DFT results

At the HSE level, LiSmS2 (P4/mmm) shows a magnetic moment of 1.25 μB/atom. According to PBE0, Li2PbSnS2Se2 (P-421m) has a theoretical band gap of 3.28 eV. At the PET-MAD-S 1.6 (machine-learned potential) level, Cs2SnCl2At2 (I4/mmm) shows a shear modulus (Hill average) of 8.41 GPa, a Young's modulus (Hill average) of 21.06 GPa, an elastic constant C11 of 29.74 GPa, an elastic constant C12 of 11.12 GPa, an elastic constant C13 of 4.18 GPa and an elastic constant C33 of 29.94 GPa. At the r²SCAN level, PdIn2F5 (P4/mmm) (+2% biaxial strain in the (001) plane, other dimensions held) shows a density of states within about 0.2 eV of the Fermi level of 0.065 states/eV per atom, an energy relative to the unstrained cell of 0.827 meV/atom and a mean in-plane stress, positive in tension of 0.851 GPa. At the PET-OMat-S (machine-learned potential) level, Ni5In2 (Cccm) (-1.5% biaxial strain in the (001) plane) shows an energy relative to the unstrained cell of 4.226 meV/atom and a mean in-plane stress, positive in tension of -3.309 GPa. According to r²SCAN, LaZrPd6 (P4/mmm) (-0.75% uniaxial strain along [100]) has a lattice constant c of 8.246 Å, a density of 10.47 g/cm³, a mean distance to the nearest neighbour of 2.824 Å, a shortest distance from Zr to its first shell of neighbours of 2.800 Å, a longest distance from Zr to its first shell of neighbours of 2.890 Å and a mean transverse strain of 0.247 %. According to PBEsol+DMFT, B20 CoGe (P213) (-3.6% biaxial strain in the (001) plane, other dimensions held) has a largest lasting moment of a d shell in the paramagnet of 0.081 μB, a largest instantaneous moment of a d shell of 1.333 μB and a mass enhancement of the quasiparticles of 1.323. According to GGA-PBEsol, ZnGa2GeO6 (P4/mmm) has a volume of 10.7 Å³/atom. At the PBEsol+DMFT level, HfFe2Al (Fm-3m) (-2% uniaxial strain along [110]) shows a largest lasting moment of a d shell in the paramagnet of 0.453 μB, a largest instantaneous moment of a d shell of 1.711 μB and a mass enhancement of the quasiparticles of 1.558. According to r²SCAN, Fe9Al8In4 (P1) (+1.5% biaxial strain in the (100) plane) has a volume of 15.1 Å³/atom. According to GGA-PBEsol, MoIr2Co (Ama2) (+3% uniaxial strain along [100]) has a magnetic moment of 0.13 μB/atom. According to PET-OMAD-S (machine-learned potential), AgInSiSe4 (I-4) has a shear modulus (Hill average) of 19.74 GPa, a Young's modulus (Hill average) of 49.68 GPa, an elastic constant C11 of 51.23 GPa, an elastic constant C12 of 28.04 GPa, an elastic constant C13 of 25.04 GPa and an elastic constant C33 of 49.57 GPa. At the HSE level, beta-Ga2Se3 (Cc) (+1% uniaxial strain along [010]) shows a lattice constant a of 6.715 Å, a lattice constant b of 11.97 Å, a lattice constant c of 6.683 Å, a density of 4.901 g/cm³, a mean distance to the nearest neighbour of 2.386 Å and a shortest distance from Ga to its first shell of neighbours of 2.337 Å. In experiments on Ga2Se3 (Cc), a = 6.661, b = 11.652, c = 6.649 Å (X-ray powder diffraction, on the paper's own axes). At the rVV10 level, C6H14N2O10 (P-1) shows a shear modulus (Hill average) of 8.26 GPa, a Young's modulus (Hill average) of 21.98 GPa and a Poisson's ratio (Hill average) of 0.330. According to HSE, Mg4Li3Ge (R-3m) (remark: doubtful: it includes the strain energy of another functional's geometry) has a formation energy of -0.11 eV/atom. At the GGA-PBEsol level, AgGa4AlSe8 (P-42m) shows a formation energy of -0.56 eV/atom. At the LDA (VWN) level, MnFe2Si (P4/mmm) (spins parallel) shows a magnetic moment of 0.75 μB/atom. Measurements on MnFe2Si (L2_1, Fm-3m) find a saturation moment per atom of 0.44 μB. At the GGA-PBEsol level, Al5N3As2 (C2) shows a shear modulus (Hill average) of 66.27 GPa, a Young's modulus (Hill average) of 169.8 GPa, a Poisson's ratio (Hill average) of 0.281, a Vickers hardness (empirical estimate) of 10.01 GPa and a longitudinal speed of sound in a polycrystal of 7.568 km/s. At the HSE level, CaLa2SnO6 (R-3) shows a formation energy of -2.96 eV/atom. According to r²SCAN+rVV10, Sn2PtSe6 (C2/m) has a lattice constant a of 13.72 Å, a lattice constant b of 3.799 Å, a lattice constant c of 8.809 Å, a density of 6.744 g/cm³, a mean distance to the nearest neighbour of 2.600 Å and a β of the conventional cell of 103.6 °. According to LDA, Sr4Ti4O11 (Amm2) (remark: doubtful: it includes the strain energy of another functional's geometry) has a formation energy of -3.39 eV/atom. At the GGA-PBEsol level, BaAg2Sn3 (P6/mmm) (remark: without LO-TO splitting) shows a highest zone-center phonon of 161 cm-1. At the WC level, InGaPSb (Pmmm) (remark: doubtful: it includes the strain energy of another functional's geometry) shows a formation energy of 0.20 eV/atom. According to MS-B86bl, rhombohedral Lu6MoO12 (remark: doubtful: it includes the strain energy of another functional's geometry) has a formation energy of -3.11 eV/atom.